Computed values

## CaSr2As2 (space group No. 11)
r²SCAN results
heat of formation: -1.36 eV per atom

## LuLiOF2 (space group No. 63)
HSE results
magnetic moment per atom: 0.00 Bohr magnetons per atom

## Na3Cr4F12 (space group R-3)
r2SCAN+U results
magnetic moment per atom: 0.79 Bohr magnetons per atom

## CoO(OH)·H2O (space group No. 1)
r2SCAN+rVV10 results
magnetic moment per atom: 0.00 Bohr magnetons per atom

## molybdenum pentoxide (space group No. 15)
r2SCAN+U results
volumetric mass density: 4.19 g cm⁻³
energy above the lowest-energy combination of other phases: 43 meV/atom
N(EF): 0.04 per eV per atom

## CoNiLa2O6 (space group No. 14)
r2SCAN+U results
volumetric mass density: 7.11 g cm⁻³
energy above the lowest-energy combination of other phases: -15 meV/atom

## WC-type molybdenum phosphide
GGA-PBE results
volumetric mass density: 7.25 g cm⁻³
energy above the lowest-energy combination of other phases: -116 meV/atom
cohesive energy: 5.58 eV per atom
N(EF): 0.40 per eV per atom
experiment: density = 7.34 g/cm³

## barium titanate (space group No. 194)
r2SCAN+rVV10 results
heat of formation: -3.45 eV per atom
experiment: BaTiO3 (P4mm): formation enthalpy = -1660 kJ/mol (298 K, Barin's thermochemical tables)